DFT results

trigonal Ta2MoS2Se4 [P3m1] / r2SCAN+D3(BJ) / mean atomic volume: 21 Å3/atom
monoclinic In6CN2 [C2/m] / HSE06 hybrid DFT / mean atomic volume: 17 Å3/atom
rhombohedral Ga6AlAs6Sb [R3m], -3% (11-20) biaxial strain / r2SCAN meta-GGA / mean atomic volume: 23 Å3/atom
orthorhombic TaTiNb5Pd [Immm] / r2SCAN meta-GGA / mean atomic volume: 17 Å3/atom
Ta5Rh [Cmmm] / HSE03 / mean atomic volume: 17 Å3/atom
triclinic C6H12CuN2O8 [P-1] / r2SCAN+D3(BJ) / mean atomic volume: 9 Å3/atom [experiment: volume 9.14 Å³/atom (100 K, diffraction)]
ZrPt7 [Fm-3m] / EAM (force field) / mean atomic volume: 16 Å3/atom
Ti2Ge [I4/mcm] / r2SCAN meta-GGA / mean atomic volume: 16 Å3/atom
CH4N2Te [P21212] / PET-MAD-S 1.6+D3(BJ) (machine-learned potential) / mean atomic volume: 14 Å3/atom
trigonal Ga6Al2Se5S3 [P3m1], +1.5% (0001) biaxial strain / r2SCAN+D3(BJ) / mean atomic volume: 24 Å3/atom
chalcopyrite silver indium telluride, +0.5% (100) biaxial strain / r2SCAN meta-GGA / mean atomic volume: 34 Å3/atom [experiment: unstrained AgInTe2 (I-42d): volume 33.02 Å³/atom (diffraction)]
CaMg5As4 [P-3m1], +2% biaxial strain in the (0001) plane / HSE06 hybrid DFT / mean atomic volume: 23 Å3/atom
cubic SnSTe [F-43m] / HSE06 hybrid DFT / mean atomic volume: 29 Å3/atom
TiCoAg [I4mm], at 7.5 GPa / MACE-MPA-0 (machine-learned potential) / mean atomic volume: 14 Å3/atom
cubic magnesium silicide (Mg2Si) [Fm-3m], +2.4% uniaxial deformation along [111] / optB88-vdW / mean atomic volume: 22 Å3/atom [experiment: unstrained Mg2Si (Fm-3m): volume 21.22 Å³/atom (diffraction)]
orthorhombic Mo4Ir2PtAg [Pmm2], +0.75% (001) biaxial strain / r2SCAN meta-GGA / mean atomic volume: 15 Å3/atom
cubic Sc2PdZn [Fm-3m] / DFT (PBEsol) / mean atomic volume: 18 Å3/atom
hexagonal Zr4SnC2Sb [P-6m2], under 6 GPa pressure / DFT (PBEsol) / mean atomic volume: 17 Å3/atom
rhombohedral Y4PdCu2Zn [R-3m] / HSE06 hybrid DFT / mean atomic volume: 22 Å3/atom
CoAl8 [I4/mmm] / HSE06 hybrid DFT / mean atomic volume: 15 Å3/atom
triclinic C54H58Si2 [P-1] / PET-OMAD-S+D3(BJ) (machine-learned potential) / mean atomic volume: 9 Å3/atom [experiment: volume 9.40 Å³/atom (90 K, diffraction)]
Ga2B5N6P [R3m], +1% biaxial strain in the (0001) plane / DFT (PBEsol) / mean atomic volume: 8 Å3/atom
monoclinic PdPt4 [C2/m] / DFT (PBEsol) / mean atomic volume: 15 Å3/atom
orthorhombic SrPtAs2 [Cmcm] / DFT (PBEsol) / mean atomic volume: 22 Å3/atom
orthorhombic CoPt3Ni4 [Imm2], +1% (100) biaxial strain / r2SCAN meta-GGA / mean atomic volume: 13 Å3/atom
tetragonal indium monosulfide (InS) [P41212] / HSE06 hybrid DFT / mean atomic volume: 34 Å3/atom [experiment: InS (Pnnm): volume 23.29 Å³/atom (diffraction)]
Ag3Pd3InSb [Imm2] / DFT (PBEsol) / mean atomic volume: 17 Å3/atom
tetragonal WFeNi6 [P4/mmm], under 10 GPa pressure / PET-OMat-S (machine-learned potential) / mean atomic volume: 11 Å3/atom
monoclinic Sn2PtSe6 [C2/m], +2% (001) biaxial strain / rev-vdW-DF2 / mean atomic volume: 25 Å3/atom
rhombohedral MgCo2BiO6 [R3], under 12 GPa pressure / r2SCAN meta-GGA / mean atomic volume: 10 Å3/atom
tetragonal Ba2CoAuN [P4/mmm], -1% (001) biaxial strain / r2SCAN meta-GGA / mean atomic volume: 23 Å3/atom
V2Pt3Zn [P4/mmm] / r2SCAN meta-GGA / mean atomic volume: 14 Å3/atom